Formula & Space group & Case & Method & Remark & Result & measured \\
\hline
ordered Ga$_{0.5}$Al$_{0.5}$As$_{0.5}$P$_{0.5}$ & Cm & (010) facet, 5.9 Å thin film & r2SCAN+D4 & - & ionization energy 5.60 eV & - \\
Si2CGe & P-4m2 & (100) surface, 12.2 Å film & PBE & - & workfunction 4.30 eV & - \\
ordered ZnS$_{0.5}$Se$_{0.5}$ & R3m & (11-20) facet, 3.9 Å thin film & PBE & doubtful: it includes the strain energy of another functional's geometry & surface energy per unit area 0.25 J m-2 & - \\
hexagonal ZrRuP & - & (10-10) facet, 5.6 Å thin film & PBEsol & - & mean nearest-neighbour distance 2.495 angstrom; z$_{max}$ − z$_{min}$ of the slab's atomic positions 4.322 angstrom; shortest interatomic distance 2.407 angstrom & - \\
ordered BiTa$_{1.5}$Nb$_{0.5}$Ge$_{2}$Sb & I4mm & - & PBE & doubtful: it includes the strain energy of another functional's geometry & ΔE$_{mix}$ vs. P4mm BiNb$_{2}$Ge$_{2}$Sb and P4mm BiTa$_{2}$Ge$_{2}$Sb -2.898 meV atom⁻¹ & - \\
ZnCd7S2Se2Te4 & Pm & - & PET-OMat-S (machine-learned potential) & - & bulk modulus 41 GPa & - \\
ordered Hf$_{0.75}$Ti$_{0.25}$N & Pm-3m & - & PBE & - & DOS within ~0.4 eV of E$_{F}$ 0.376 states/eV per atom & - \\
Ru$_{3}$Rh & Pmmn & - & PBEsol & - & DOS within ~0.2 eV of E$_{F}$ 1.003 states/eV per atom & - \\
Al$_{4}$Sb$_{3}$Bi & Pmm2 & - & PBE+D3(BJ) & - & v$_{t}$ (polycrystal) 2.473 km/s; Debye temperature Θ$_{D}$ from the average sound velocity 263.9 K & - \\
In$_{2}$Au$_{3}$Sb$_{5}$ & R3m & - & PBEsol & - & cell volume per atom 30.7 Å³/atom & - \\
ordered WS$_{1.5}$Se$_{0.5}$ & P2/m & sheet, 2-layer & GLLB-SC & doubtful & average electron effective mass 0.67 mₑ & - \\
ZrSe3 & P21/m & sheet, 1 layer & r2SCAN & - & ionization energy 5.54 eV & - \\
HfSnO$_{4}$ & P2$_{1}$/c & - & PBEsol & - & shortest interatomic distance 2.058 angstrom & - \\
InGaNAs & Pmc2$_{1}$ & - & PBEsol & - & enthalpy of formation -0.05 eV per atom & - \\
ordered Ba$_{0.25}$Ca$_{0.75}$ZrO$_{3}$ & P-42m & - & r2SCAN & - & cell volume per atom 13.6 Å³/atom & - \\
ordered In$_{0.5}$Al$_{0.5}$As & P-3m1 & - & r2SCAN & - & a-axis length 3.864 angstrom; c 6.402 angstrom & - \\
NaCdSb & Pnma & (010) facet, 11.8 Å thin film & r2SCAN & - & calculated VBM–CBM gap 0.60 eV & - \\
ZrN & P6$_{3}$/mmc & V$_\text{N}^{0}$ center, supercell of 36 atoms & LDA & - & mean outward relaxation of the nearest neighbours around the defect 0.044 angstrom; largest displacement magnitude among host-lattice atoms 0.080 angstrom & - \\
MnFe2Co2 & C2/m & (001) surface, 13.6 Å film & PBE & - & mean nearest-neighbour distance 2.419 angstrom; z$_{max}$ − z$_{min}$ of the slab's atomic positions 12.43 angstrom; shortest interatomic distance 2.353 angstrom & - \\
Cu2MnSn & Cmcm & (001) surface, 8.6 Å film & r2SCAN & - & magnetic moment per atom 1.00 Bohr magnetons per atom & - \\
SbBr3 & C2/m & Te substituting for Br (site 2 of 2), 1 in 24 & PBE+D3(BJ) & - & ΔE$_{sub}$ 2.03 eV & - \\
ordered InSe$_{0.5}$S$_{0.5}$ & Pm & sheet, 2-layer & PBE+D3 & - & calculated direct band gap 1.259 eV & - \\
SrCu2Ga & R-3m & (11-20) surface, 6.3 Å film & r2SCAN & - & workfunction 3.49 eV & - \\
BN & P-6m2 & - & PBE0@PBE & - & calculated largest E$_{g}$ near the Fermi energy 6.362 eV; calculated energy of the lowest unoccupied state relative to the highest occupied state 6.362 eV & optical gap 6.04 eV (deep-UV cryogenic micro-photoluminescence of the exciton) \\
Ti$_{8}$CN$_{7}$ & Cmmm & P$_\text{N}$ center (site 1 of 3), P doping level: 7.14% & TPSS & - & DOS within ~0.4 eV of E$_{F}$ 0.408 states/eV per atom & - \\
clinopyroxene MgGeO$_{3}$ & - & - & PBEsol & - & cell volume per atom 11.0 Å³/atom & volume 10.88 Å³/atom (293 K, diffraction) \\
theta-Al$_{2}$O$_{3}$ & C2/m & Hg$_\text{Al}$ center (6-fold site), on 1 of 12 sublattice sites & PBE & - & total spin moment m$_{s}$ of the cell 1 Bohr magnetons; maximum local spin moment 0.200 Bohr magnetons & - \\
V$_{2}$AlC MAX phase & P6$_{3}$/mmc & Vac$_\text{C}^{0}$ center, 32-atom host supercell, chemical potentials taken from the elemental phases & PET-OMAD-S (machine-learned potential) & - & energy of formation 2.87 eV & - \\
Co$_{2}$Al & P-3m1 & (11-20) facet, 5.9 Å thin film & PBEsol & - & surface energy per unit area 2.39 J m-2 & - \\
SrMgSeTe & R3m & (11-20) facet, 8.7 Å thin film & vdW-DF-cx & - & electron affinity χ 2.92 eV & - \\
Hf$_{2}$N$_{2}$O & I4/mmm & V$_\text{Hf}^{0}$ center, 25-atom host supercell, chemical potentials taken from the elemental phases & r2SCAN & - & energy of formation 14.76 eV & - \\
2H-InAs & - & - & PBEsol & - & a-axis length 4.295 angstrom; c 7.058 angstrom & a = 4.274 Å (wurtzite) \\